First-principles data

DFT-HSE06 predicts that columbite-type nickel metavanadate (#60) has a mean atomic volume of 9.8 Å3/atom. Experiment gives NiV2O6 (P-1) a volume of 10.88 Å³/atom (diffraction).

DFT-r2SCAN gives SnVO₂ (#12) (remark: not an altermagnet) a maximum spin polarization of the current over all directions of 0.00 %, a maximum altermagnetic spin splitting of 0.00 eV and an average altermagnetic (AM) splitting of opposite-spin bands of 0.000 eV.

the relaxation of a second structure type (r²SCAN+rVV10) predicts that chalcopyrite-type zinc tin phosphide has a calculated change in the Kohn–Sham gap on adopting the α-NaFeO₂ structure type of -1.28 eV and a ΔV/V0 (original phase → α-NaFeO₂ type) of -17.9 %.

DFT-r2SCAN predicts that the (112̄0) facet of NiAs-type manganese antimonide has a work function of 4.53 eV.

r²SCAN+rVV10 predicts that chalcopyrite copper indium telluride has a ΔHf of -0.33 eV per atom. Experimentally, it has a formation enthalpy of -107.1 kJ/mol.

r²SCAN+U gives jacobsite (manganese ferrite) a shear modulus of 65 GPa and a Young's modulus E of 173 GPa.

DFT-r2SCAN predicts that caesium oxide (#225) has a mean atomic volume of 30.9 Å3/atom. When Cs2O (R-3m) is measured, the volume is 33.10 Å³/atom (diffraction).

DFT-r2SCAN predicts that the (201) surface of Er4CuS3 (Cmmm) has a surface energy σ of 0.83 J m-2.